First-principles data

[MACE-MPA-0 (machine-learned potential)] cubic double perovskite Pb2ScNbO6: V/N = 13.9 Å³ per atom
[revTPSS] Ge4Si [I-4m2]: computed Eg = 0.32 eV; vs experiment: Ge0.8Si0.2 (diamond, random alloy, Fd-3m): band gap = 0.85 eV (300 K)
[PBEsol] chalcopyrite BeSiN2, +2.4% uniaxial strain along [001]: V/N = 8.4 Å³ per atom; vs experiment: unstrained BeSiN2 (Pna21): volume = 8.36 Å³/atom (diffraction)
[r²SCAN+rVV10] TiTaCN [R3m] (remark: doubtful: it includes the strain energy of another functional's geometry): heat of formation = -1.30 eV atom⁻¹
[BLYP+D3(BJ)] B2NP [P-6m2], at 2 GPa: direction-averaged hole mass mh (harmonic mean) = 0.122 m0
[PBE] InNbO4 [Imm2]: density ρ = 3.594 g cm⁻³, average distance from each atom to its closest neighbor = 1.937 Å, length of lattice vector a = 3.906 Å, cell parameter along the b axis = 6.330 Å, c lattice constant = 10.15 Å, ⟨dNN⟩ (In site, 5-fold coordination) = 2.130 Å
[PBEsol] Hf3ZrO8 [P-42m] (remark: without LO-TO splitting): highest optical phonon frequency at Γ = 718 cm^-1
[r2SCAN] Au2Pb [Fd-3m]: V/N = 21.7 Å³ per atom; vs experiment: volume = 20.75 Å³/atom (diffraction)